Task: estimate the HSE06, on r²SCAN's cells result for HgAl2S4 (I-4).
Answer: HSE06 gap pressure coefficient ∂Eg/∂p 98.3 meV per GPa

Task: estimate the G0W0 with the Bethe-Salpeter equation (from r²SCAN) result for Rb2SbBrCl4 (Cm) (remark: estimated for the indirect exciton, with the direct one at 4.23 eV).
Answer: theoretical optical bandgap at the G0W0/BSE level 3.97 eV

Q: What does r²SCAN+rVV10 give for Li2TeI6 (P-31m)?
A: The magnetic moment per atom is 0.00 μB per atom.

Q: What does r²SCAN+rVV10 give for Li3WO3F3 (Cm)?
A: The E_compound − E_competing phases is 45 meV/atom.

Task: estimate the r2SCAN result for Hf2BN (Fd-3m).
Answer: magnetic moment per atom 0.00 μB per atom

Task: estimate the r2SCAN result for TiCuSi (P-62m).
Answer: D_calc 5.65 g/cm3, E_compound − E_competing phases 25 meV/atom, E_coh 4.96 eV/atom and Fermi-level density of states 0.26 per eV per atom

Q: What does r2SCAN give for CoMnVN3 (Cm)?
A: The D_calc is 5.09 g/cm3 and the E_coh is 5.07 eV/atom.

Task: estimate the r²SCAN+U result for Sr3Fe4CrO12 (C2).
Answer: D_calc 4.14 g/cm3 and E_compound − E_competing phases 27 meV/atom

Q: What does r²SCAN+rVV10 give for Ho2S3 (C2/m)?
A: The formation energy from the elements is -2.36 eV/atom.

Task: estimate the PBE0 result for BaSiF6 (R-3m).
Answer: theoretical direct gap Eg^dir 10.82 eV, D_calc 4.36 g/cm3 and E_compound − E_competing phases -122 meV/atom
Experimentally, BaSiF6 (R-3m) has a density of 4.279 g/cm³ (listed as specific gravity).

Task: estimate the PBE result for La5Sn4 (Cmce).
Answer: atomic volume 33.8 A^3/atom
Experimentally, La5Sn4 (Pnma) has a volume of 32.83 Å³/atom (diffraction).

Task: estimate the r²SCAN with spin-orbit coupling result for Ag2TeS3 (Cmc21).
Answer: overall weight of one spin axis in the CB-edge spin texture with the r2SCAN meta-GGA 91 % and r2SCAN VBM valley splitting 0.000 meV